Cs2AgF4 (I4/mmm): theory against experiment

Volume. Calculations give 22.1 Å³/atom with SevenNet-l3i5 (machine-learned potential), 20.66 Å³/atom with r²SCAN, 19.24 Å³/atom with DFT-LDA, 21.81 Å³/atom with GGA-PBE, 20.71 Å³/atom with PET-MAD-S 1.6 (machine-learned potential) and 20.31 Å³/atom with GGA-PBEsol. Experiment gives 21.27 Å³/atom (diffraction).

Lattice constant c. Calculations give 14.62 Å with r²SCAN and 14.81 Å with GGA-PBE. Measurements give 14.192 Å (diffraction) and 14.213 Å (295 K, neutron powder diffraction).

Lattice constant a. Calculations give 4.54 Å with GGA-PBE and 4.449 Å with r²SCAN. Measurements give 4.581 Å (K2NiF4 type) and 4.59 Å (295 K, neutron powder diffraction).